{"compound": "Cu₂PrSi₂", "space_group": "I4/mmm", "method": "DFT (r2SCAN)", "remark": "4f moments left out", "magnetization M [μB/atom]": 0.0}
{"compound": "Mg3Zr2O7", "space_group": "Cmcm", "method": "hybrid DFT (HSE06)", "calculated minimum direct band gap [eV]": 4.63}
{"compound": "Ca₂MoO₆Ta", "space_group": "P2₁/c", "method": "r²SCAN+U", "heat of formation [eV atom⁻¹]": -3.1}
{"compound": "ordered Mg₀.₅Zn₀.₅S", "space_group": "Pna2₁", "system": "temperature: 300", "method": "Boltzmann equation in r²SCAN", "r2SCAN direction-averaged lattice thermal conductivity κ_L at 300 K [W/(m·K)]": 12.6, "300 K lattice thermal conductivity (LTC) in the lowest-κ direction from r2SCAN Boltzmann transport calculations [W/(m·K)]": 11.73, "ratio of κ_L in the most conductive direction to that in the least conductive at 300 K (Boltzmann transport, r²SCAN)": 1.17, "average phonon broadening relative to mode frequency at 300 K from the BTE with the r2SCAN functional [%]": 1.05, "fraction of the phonon thermal conductivity carried by interband tunneling at 300 K (r2SCAN BTE) [%]": 1.35}
{"compound": "RbCuHfSe3", "space_group": "Cmcm", "method": "DFT (r2SCAN)", "modulus of rigidity (G) [GPa]": 25, "E [GPa]": 61}
{"compound": "Ca₃Ga₄O₉", "space_group": "Cmm2", "method": "hybrid DFT (HSE06)", "magnetization M [μB/atom]": 0.0}
{"compound": "high-temperature clinoenstatite (MgO₃Si)", "method": "an optimally tuned hybrid", "calculated bandgap energy [eV]": 8.6, "lab value": "MgO3Si (enstatite, Pbca): band gap = 8.8 eV (300 K, normal-incidence specular reflectance)"}
{"compound": "BiTe₂", "space_group": "C2/m", "method": "r²SCAN+rVV10", "modulus of rigidity (G) [GPa]": 14, "E [GPa]": 36}
{"compound": "Co₁₉P₁₂Y₅", "space_group": "P-62m", "system": "(21-30) slab", "method": "DFT (r2SCAN)", "surface energy per unit area [J m-2]": 2.0}
{"compound": "Cd₂O₇Rb₂Si₂", "space_group": "C2/c", "system": "(11-1) slab", "method": "r²SCAN+rVV10", "surface energy per unit area [J m-2]": 0.6}
{"compound": "ILaRh", "space_group": "P-3m1", "method": "hybrid DFT (HSE06)", "calculated minimum direct band gap [eV]": 0.99}
{"compound": "HfIn₂S₃", "space_group": "P2₁/m", "method": "HSEsol", "calculated minimum direct band gap [eV]": 0.66, "crystal density [g/cm³]": 5.78, "E_hull (compound itself excluded from the hull) [meV/atom]": 46}
{"compound": "IrRhTb₂", "space_group": "Fm-3m", "method": "Meep, on r²SCAN", "dense-line contrast of the mask [%]": 94.2, "mask's best-focus shift between two pitches [nm]": 6.7}
{"compound": "Ti3C2N", "space_group": "Immm", "method": "DFT (r2SCAN)", "heat of formation [eV atom⁻¹]": -1.3}
{"compound": "CoGa₈Tb₂", "space_group": "P4/mmm", "method": "DFT-PBEsol", "crystal density [g/cm³]": 8.12, "E_hull (compound itself excluded from the hull) [meV/atom]": 7, "DOS at the Fermi level [per eV per atom]": 0.34}
{"compound": "Sb₄Ta₅", "space_group": "I4/m", "method": "r²SCAN+rVV10", "modulus of rigidity (G) [GPa]": 64, "E [GPa]": 162}
{"compound": "VO2(M1)", "space_group": "P21/c", "method": "r²SCAN+U", "remark": "without scattering by spins", "κ_L along a at 300 K (BTE, r2SCAN+U) [W/(m·K)]": 5.76, "lattice thermal conductivity along the b axis at 300 K (BTE, r2SCAN+U) [W/(m·K)]": 4.73, "κ_L along c at 300 K (r2SCAN+U, phonon BTE) [W/(m·K)]": 5.29, "lattice thermal conductivity along the most conductive direction at 300 K (BTE, r2SCAN+U) [W/(m·K)]": 6.13, "r2SCAN+U BTE mean phonon thermal conductivity at 300 K neglecting phonon-isotope scattering [W/(m·K)]": 5.36, "lab value": "thermal conductivity = 3.5 W/(m K) (polycrystal, 99% dense, 295 K, laser flash)"}
{"compound": "N₃PSi", "space_group": "Cc", "system": "temperature: 300", "method": "DFT (r2SCAN)", "highest principal lattice thermal conductivity (LTC) at 300 K from an r2SCAN phonon BTE calculation [W/(m·K)]": 119.85, "isotropic average of the lattice thermal conductivity tensor at 300 K without isotopic disorder (phonon Boltzmann equation, r2SCAN meta-GGA) [W/(m·K)]": 110.42, "r2SCAN BTE 4ph share of heat-carrying phonon scattering at T = 300 K [%]": 4.0, "mean free path above which phonons carry half of the heat at 300 K (Boltzmann transport, r²SCAN) [nm]": 290.9, "κ_ph,a (300 K, r2SCAN BTE) [W/(m·K)]": 101.99, "b-axis κ_l at T = 300 K obtained by solving the BTE with the r²SCAN functional [W/(m·K)]": 107.16}
{"compound": "TiSn2O6", "space_group": "P42/mnm", "method": "hybrid DFT (HSE06)", "remark": "without LO-TO splitting", "maximum zone-center phonon frequency (no LO-TO splitting) [1/cm]": 789}
{"compound": "AgSe₃Sn₂", "space_group": "P-3m1", "method": "r²SCAN+rVV10", "lowest principal plasma energy [eV]": 4.15, "second-highest principal plasma energy divided by the highest": 0.94, "solar absorptance of a flat surface [%]": 51, "luminous transmittance in daylight (10 nm film) [%]": 28, "Q_LSP (−ε′/ε″) at 633 nm": 0.00, "R at 633 nm [%]": 53}
{"compound": "As₃Ga₅Se₃", "space_group": "Cm", "method": "DFT (r2SCAN)", "heat of formation [eV atom⁻¹]": -0.6}
{"compound": "Cu₇Zn₉", "space_group": "Pm-3m", "method": "DFT (LDA)", "magnetization M [μB/atom]": 0.0}
{"compound": "PdTe₅", "space_group": "P2/m", "method": "DFT (r2SCAN)", "crystal density [g/cm³]": 6.97, "E_hull (compound itself excluded from the hull) [meV/atom]": 33, "cohesive energy [eV atom⁻¹]": 2.71, "DOS at the Fermi level [per eV per atom]": 0.38}
{"compound": "CeNi3-type Co₃Y", "system": "NM calculation", "method": "DFT (r2SCAN)", "crystal density [g/cm³]": 8.05, "cohesive energy [eV atom⁻¹]": 4.44, "DOS at the Fermi level [per eV per atom]": 1.364}
{"compound": "RbS₄Y₃", "space_group": "P6₃/mmc", "method": "DFT (r2SCAN)", "magnetization M [μB/atom]": 0.0}
{"compound": "CeGeO₄", "space_group": "I4₁/amd", "method": "DFT (r2SCAN)", "crystal density [g/cm³]": 5.64, "E_hull (compound itself excluded from the hull) [meV/atom]": 38, "cohesive energy [eV atom⁻¹]": 5.93}
{"compound": "AlCaMg", "space_group": "Imma", "method": "DFT (r2SCAN)", "crystal density [g/cm³]": 2.08, "E_hull (compound itself excluded from the hull) [meV/atom]": 35, "cohesive energy [eV atom⁻¹]": 2.67, "DOS at the Fermi level [per eV per atom]": 0.55}
{"compound": "Sb2TeI", "space_group": "R-3m", "method": "Meep, on r²SCAN+rVV10 with the gap of HSE06", "wire grid polariser extinction ratio (ER) at 193 nm [dB]": 7.0, "transmittance of the wire-grid polarizer at 193 nm [%]": 21}
{"compound": "P₂Rh₅Th", "space_group": "Immm", "method": "r²SCAN, Reuss's bound at 300 K", "bulk modulus in the Reuss approximation at T = 300 K from the r2SCAN meta-GGA [GPa]": 202.3}
{"compound": "AgNiO₆Pd₂", "space_group": "C2/m", "method": "DFT (r2SCAN)", "magnetization M [μB/atom]": 0.0}
{"compound": "Fe₃Ge₂In", "space_group": "P6/mmm", "system": "(30-31) slab", "method": "DFT (r2SCAN)", "surface energy per unit area [J m-2]": 1.4}
{"compound": "hübnerite (MnO₄W)", "method": "r²SCAN+U+rVV10", "remark": "without LO-TO splitting", "maximum zone-center phonon frequency (no LO-TO splitting) [1/cm]": 873, "lab value": "highest zone-centre phonon = 885 cm⁻¹ (Raman scattering)"}